First-principles data

| Formula | Symmetry | System | Theory | Result | lab value |
|---|---|---|---|---|---|
| ordered Ge0.8Sn0.2 | #119 | - | DFT (PBE) | formation energy from the elements 0.04 eV per atom | - |
| SbSI | Pnma | -1% biaxial strain in the (001) plane | PBE+D3(BJ) | volume per atom 28.5 Å³/atom | unstrained SbSI (Pnma): volume = 29.73 Å³/atom (diffraction) |
| KNaGeF6 | #216 | -0.5% biaxial strain in the (001) plane | HSE06@PBE | calculated smallest valence-to-conduction band gap at the same k-point 8.061 eV | - |
| Ga4TeSe2S | #156 | - | GW (G0W0@PBE) | calculated smallest valence-to-conduction band gap at the same k-point 1.174 eV | - |
| MnCu2Nb2O8 | C2/c | - | PBE+U | a 20.43 Å; b lattice parameter 5.802 Å; cell parameter along the c axis 5.412 Å; lattice angle β of the conventional cell 102.1 ° | - |
| PtCuAl | #216 | - | r2SCAN meta-GGA | density of states within about 0.2 eV of the Fermi energy 0.347 states/eV per atom; average Fermi velocity 8.941 10⁵ m/s | - |
| lithium orthoantimonate | #139 | +0.8% biaxial strain in the (001) plane | r2SCAN meta-GGA | calculated band gap 2.45 eV | - |
| Pd2NiB3 | #63 | +2% uniaxial strain along [010] | r2SCAN meta-GGA | density of states within about 0.4 eV of the Fermi energy 0.287 states/eV per atom | - |
| Be2Zn2S3Se | P3m1 | - | SevenNet-0 (machine-learned potential) | isotropic shear modulus μ (Hill approximation) 33.46 GPa; Hill Young's modulus E_H 86.53 GPa; C11 114.6 GPa; C12 51.07 GPa; C13 40.12 GPa; C33 135.9 GPa | - |
| aluminum niobate | #65 | +2% uniaxial strain along [001] | DFT-LDA | longest Nb bond length in the first coordination shell 1.984 Å; average transverse strain -0.632 % | - |
| Cd2ZnS2Se | P3m1 | - | PW91 | volume per atom 25.0 Å³/atom | - |
| Ti5FeSn3 | #193 | - | DFT (PBE) | a 8.253 Å; cell parameter along the c axis 5.472 Å | - |
| NiAuSn6Bi2 | C2 | -0.75% biaxial strain in the (010) plane | DFT (PBEsol) | density of states within about 0.2 eV of the Fermi energy 0.459 states/eV per atom; mean in-plane stress σ_∥ (positive = tensile) -0.884 GPa | - |
| half-Heusler titanium cobalt antimonide | #216 | at 2 GPa | r2SCAN meta-GGA | CBM effective mass 2.00 m₀ | - |
| GeTiO3 | #99 | - | B3PW91 | calculated band gap 3.15 eV | - |
| TiTa5C6 | #164 | - | DFT (PBEsol) | density 13.12 g/cc; average nearest-neighbor distance 2.207 Å; a 3.130 Å; cell parameter along the c axis 15.29 Å; average Ti-site bond length (6 nearest neighbors) 2.187 Å | - |